Calculated properties

PdAuAgBi (R-3m) / PBE / volume 19.8 Å³ per atom
GaN, under uniaxial strain of -2.4% in the [1-100] direction / PBEsol / volume 11.2 Å³ per atom [measured: unstrained GaN (P63mc): volume 11.52 Å³/atom (diffraction)]
Pd / r2SCAN / volume 14.9 Å³ per atom [measured: volume 14.71 Å³/atom (diffraction)]
HfW (Pm-3m) / r2SCAN / volume 18.3 Å³ per atom
BaSrHf2O6 (P4/mmm) / PBEsol / volume 14.1 Å³ per atom
TaSiCSn (P3m1) / rev-vdW-DF2 / volume 17.3 Å³ per atom
InGaSe2 (R3m) / PBEsol+D3 / volume 25.5 Å³ per atom
Ba2SeS (P4/mmm), +3.6% isotropic strain within the (001) plane / r2SCAN / volume 37.6 Å³ per atom